Calculated properties

GW (G0W0 from PBE) gives 2H-WSe2 in P63/mmc a theoretical minimum direct band gap of 1.988 eV. Measurements on it find a smallest direct gap of 1.62 eV (300 K, piezoreflectance). GW (G0W0 from PBE) gives AsBrNaY in No. 160 (P = 2 GPa) a theoretical minimum direct band gap of 2.940 eV. HSE03 gives an ultrathin sheet of ordered W0.5Mo0.5S2 (εyy = +3%, other strain components zero, y in-plane and ⊥ shortest lattice vector) a theoretical minimum direct band gap of 2.001 eV. GW (G0W0 from PBE) predicts that GeSiS4 in I-4 has a theoretical minimum direct band gap of 3.998 eV. DFT (PBE) predicts that ordered Mg2Ge0.5Si0.5O4 in No. 216 (using the Mg4PbSiO8 cell parameters) has a theoretical minimum direct band gap of 3.192 eV. GW (G0W0 from PBE) gives ordered Mg0.5Cd0.5Sn0.5Ge0.5O3 in No. 146 (+3% equibiaxial strain in (0001)) a theoretical minimum direct band gap of 2.787 eV. HSE06@PBE predicts that trigonal Se in P3221 has a theoretical minimum direct band gap of 1.712 eV. In experiments on it, the smallest direct gap is 1.95 eV (at an unstated temperature). GLLB-SC predicts that antimony triiodide in No. 173 (-2.4% axial strain in the [11-20] direction) has a theoretical minimum direct band gap of 2.851 eV. When unstrained SbI3 (R-3) is measured, the band gap is 2.3 eV. DFT (PBE) gives YBr3 in Pm-3m a theoretical minimum direct band gap of 3.599 eV. HSE03 predicts that MgO7Pb2Sr2 in No. 113 has a theoretical minimum direct band gap of 2.608 eV. GLLB-SC gives tetragonal calcium chloride a theoretical minimum direct band gap of 9.607 eV. Measurements on CaCl2 (Pnnm) find a band gap of 10.5 eV (single crystal, XPS and quantum yield). HSE06 hybrid DFT predicts that lanthanum yttrium oxide in No. 156 has a theoretical minimum direct band gap of 5.925 eV. AM05 gives AlInGa2Sb4 in P-4m2 (-1% biaxial strain in the (100) plane) (remark: doubtful: the gap is so narrow that the bands may be crossed or inverted) a theoretical minimum direct band gap of 0.145 eV. AM05 gives zircon-type BO4Ta a theoretical minimum direct band gap of 3.523 eV. DFT (PBE) gives NaCl-type cadmium sulfide a theoretical minimum direct band gap of 1.909 eV. In the lab, CdS (P63mc) shows a band gap of 2.4 eV (295 K). HSE06@PBE predicts that aluminum tantalate in No. 12 (-2.25% axial strain in the [010] direction) has a theoretical minimum direct band gap of 6.428 eV.